- ZrTaC₂ in P4/mmm, no. 123, neutral Zr(Ta), 32-atom cell, from the pure elements: DFT (PBE) E_form -0.65 eV
- zinc-blende GaP in F4̄3m, no. 216, Te(P), 1 in 27: PET-OMat-S (machine-learned potential) energy of substitution 0.66 eV
- α-SnSe, nanosheet, 2 layers: rev-vdW-DF2 energy of cleavage 0.51 J m⁻²
- ordered LiTa₀.₅Nb₀.₅O₃ in R3, no. 146, neutral V(Nb), 40-atom cell, from the pure elements: PET-OMat-S+D3(BJ) (machine-learned potential) E_form 15.59 eV
- ScAlN2, (11-20) film, about 9 Å thick ({110} on the underlying cubic axes), with Ga for the outermost Al: DFT (PBE) ionization potential 3.86 eV
- MnVO₄ in Cmmm, no. 65, Sn(Mn), 1 in 4: DFT (LDA) DOS near EF (about ±0.4 eV) 0.430 states/eV per atom, spin polarisation near the Fermi level -42.34 %, net spin magnetization integrated over the cell 7.093 Bohr magnetons, largest local spin magnetic moment μ_spin 2.212 Bohr magnetons
- Al2PAs in Cm: GFN1-xTB (tight binding) cell volume per atom 21.4 A^3/atom
- ZrSiN2O in Cc: DFT (PBE) (remark: doubtful) harmonic mean of the directional hole effective masses 1.965 m₀
- TaNbO5 in Pmc21, N substituting for O (site 1 of 5), 5% N: DFT (PBE) net spin magnetization integrated over the cell 1 Bohr magnetons, largest local spin magnetic moment μ_spin 0.582 Bohr magnetons
- BN in P6̄m2, no. 187, nanosheet, 2 layers: rVV10 (remark: doubtful) ionization potential 5.90 eV
- AlGa₃Sb₃Bi in Pmm2, no. 25: PET-MAD-S 1.6 (machine-learned potential) formation enthalpy -0.18 eV atom⁻¹
- 2H-WTe₂: DFT (LDA) theoretical widest DOS gap near the Fermi level EF 0.778 eV, theoretical energy gap between occupied and unoccupied states 0.778 eV [lab value: WTe2 (1T' monolayer, Pmn21): band gap = 0.06 eV (monolayer, film, ARPES)]
- LiTi₂O₄ in Imm2, no. 44, Bi(Ti) (site 2 of 2), 1 in 10: DFT (PBE) DOS near EF (about ±0.4 eV) 0.209 states/eV per atom
- In₃P₂As in P3̄m1, no. 164, Cd(In) (next to 3 As and 3 P), 16.7% Cd: WC DOS near EF (about ±0.4 eV) 0.486 states/eV per atom
- MnZnOTe in P3m1, (11-20) surface, 3.9 Å film: DFT (PBE) ionization potential 4.33 eV
- Li2O in Fm-3m, (111) surface, 10.7 Å film: HSE06@PBE theoretical minimum direct band gap 4.315 eV
- In₂Si₂₅C₂₇ in Imm2, no. 44, middle pair: DFT (PBE) (remark: doubtful: the moment doesn't fit the electron count, so bands are partly filled on this k-mesh) theoretical widest DOS gap near the Fermi level EF 1.223 eV, theoretical energy gap between occupied and unoccupied states 0.000 eV
- wurtzite CdS in P63mc, (11-20) surface, 12.6 Å film: HSE06@PBE ionization potential 6.73 eV [lab value: CdS (P63mc): ionisation energy = 7.26 eV (photoemission)]
- ScAlSe₃ in P3m1, no. 156: hybrid DFT (HSE06) theoretical widest DOS gap near the Fermi level EF 2.158 eV, theoretical energy gap between occupied and unoccupied states 2.158 eV
- TaMo3N4, (10-10) film, about 7 Å thick, with P for the outermost N: DFT (PBE) DOS near EF (about ±0.2 eV) 0.661 states/eV per atom
- ordered Sn₀.₅Si₀.₅O₂ in Cmmm, no. 65, N(O) (4-fold site), 6.25% N: DFT (r2SCAN) (remark: doubtful) largest local spin magnetic moment μ_spin 0.629 Bohr magnetons
- Pb2O3 in P21/c, (010) surface, 5.8 Å film: PET-OMat-S (machine-learned potential) surface energy 0.41 J m⁻²
- MgMnMo₂N₄ in P3̄m1, no. 164: DFT (PBEsol) cell volume per atom 9.4 A^3/atom
- Ta₂W₂Mo₃ in C2/m, no. 12, (110) slab, 8.7 Å film: DFT (r2SCAN) DOS near EF (about ±0.2 eV) 0.708 states/eV per atom
- Ta in Im3̄m, no. 229, (111) slab, 12.5 Å film: DFT (PBE) work function Φ 3.82 eV [lab value: work function = 4 eV (bcc, single crystal, (111) face, thermionic emission)]
- ordered CsNbI₁.₅Br₁.₅ in Amm2, no. 38, Cl(I) (5-fold site), 1 in 9: DFT (r2SCAN) (remark: doubtful: it includes the strain energy of another functional's geometry) energy of substitution -0.90 eV
- ordered Mg₀.₅Hg₀.₅S in P4/mmm, no. 123, (110) slab, 10.9 Å film: DFT (LDA) work function Φ 5.31 eV
- Fe₃Sn in P6₃/mmc, no. 194, (0001) slab, 6.4 Å film: DFT (PBE) theoretical bandgap energy 0.00 eV
- Ga₃AsSb₂ in I4̄m2, no. 119, (100) slab, 6.3 Å film: HSE03 EA 4.49 eV
- Heusler Ni₂MnSn in Fm3̄m, no. 225, (110) slab, 4.2 Å film: DFT (PBEsol) DOS near EF (about ±0.2 eV) 0.721 states/eV per atom, spin polarisation near the Fermi level -17.68 %, largest local spin magnetic moment μ_spin 3.601 Bohr magnetons
- MoReNi₄ in C2/m, no. 12: PET-OMat-S (machine-learned potential) bulk elastic modulus 243 GPa
- SiC in Cm, no. 8, neutral V(Si) (site 5 of 5), 30-atom cell, Si-rich: WC (remark: doubtful: it includes the strain energy of another functional's geometry) E_form 2.10 eV